Compound  Symmetry  System  Method  Remark  Result  expt.
tetragonal GdVO₄  I4₁/amd, No. 141  -  PBEsol  -  average volume per atom 13.6 Å3/atom  volume = 13.86 Å³/atom (293 K, diffraction)
monoclinic FeCoMnNi  P2/m, No. 10  -  LDA  not the ground state  DOS near EF (about ±0.2 eV) 1.516 states/eV per atom; mean carrier speed at the Fermi energy 2.175 10⁵ m/s; spin polarisation in the vicinity of the Fermi level 32.64 %; largest on-site spin moment 1.665 Bohr magnetons  -
orthorhombic Zn₇Cu  Fmmm, No. 69  -4.5% biaxial strain in the (010) plane, other dimensions held  r2SCAN+D3(BJ)  doubtful: the k-mesh, or the interpolation on it, may be too coarse  DOS near EF (about ±0.2 eV) 0.259 states/eV per atom  -
triclinic C₁₀H₁₂N₂O₈Se₂  P1̄, No. 2  -  r2SCAN+D3(BJ)  -  calculated VBM–CBM gap 3.89 eV  -
alpha-oxygen (O)  -  started as C2/c  PBEsol+SOC  doubtful: it includes the strain energy of another functional's geometry  total-energy difference E − E_C2/m -1.87 meV atom⁻¹  -
orthorhombic Ta₂P  Pnma, No. 62  -  HSE06  -  DOS near EF (about ±0.4 eV) 0.420 states/eV per atom  -
trigonal Mg₇Bi₂  P3̄1m, No. 162  -  HSE06  -  calculated VBM–CBM gap 0.00 eV  -
orthorhombic Y₃Cu₄Ge₄  Immm, No. 71  +3% uniaxial strain along [001], other dimensions held  r²SCAN  -  mean nearest-neighbour distance 2.635 Å; shortest Cu nearest-neighbour distance 2.490 Å; first-shell Cu bond distance (max.) 2.646 Å  -